Benchmark for Zr2Si (I4/mcm)

### Volume
| source | value | notes |
|---|---|---|
| experiment | 19.29 Å³/atom | diffraction |
| experiment | 19.39 Å³/atom | diffraction |
| hybrid DFT (HSE06) | 19.26 Å³/atom | calculated |
| AM05 | 18.83 Å³/atom | calculated |
| r²SCAN+D3(BJ) | 19.1 Å³/atom | calculated |
| DFT (r2SCAN) | 19.4 Å³/atom | calculated |
| HISS | 19.23 Å³/atom | calculated |
| MS0 | 19.38 Å³/atom | calculated |
| DFT (LDA) | 18.41 Å³/atom | calculated |
| OFR2 | 19.08 Å³/atom | calculated |
| mBEEF | 19.16 Å³/atom | calculated |
| CHGNet 0.3.0 (machine-learned potential) | 19.63 Å³/atom | calculated |
| MACE-MPA-0 (machine-learned potential) | 19.35 Å³/atom | calculated |
| BLYP | 20.28 Å³/atom | calculated |
| DFT (PBEsol) | 18.85 Å³/atom | calculated |
| DFT (PBE) | 19.42 Å³/atom | calculated |

### Formation energy
| source | value | notes |
|---|---|---|
| experiment | -208.5 kJ/mol, or -0.7203 eV/atom | formation enthalpy, tetragonal |
| DFT (r2SCAN) | -0.827 eV/atom | calculated |
| TM | -0.908 eV/atom | calculated |
| PET-MAD-S 1.6 (machine-learned potential) | -0.841 eV/atom | calculated |
| mBEEF | -0.782 eV/atom | calculated |
| MACE-MPA-0 (machine-learned potential) | -0.783 eV/atom | calculated |
| DFT (LDA) | -0.841 eV/atom | calculated |
| hybrid DFT (HSE06) | -0.875 eV/atom | calculated |
| DFT (PBE) | -0.798 eV/atom | calculated |
| MS0 | -0.735 eV/atom | calculated |
| r²SCAN+rVV10 | -0.844 eV/atom | calculated |
| r²SCAN+D3(BJ) | -0.87 eV/atom | calculated |
| DFT (PBEsol) | -0.847 eV/atom | calculated |
| r²SCAN+SOC | -0.837 eV/atom | calculated |
| AM05 | -0.866 eV/atom | calculated |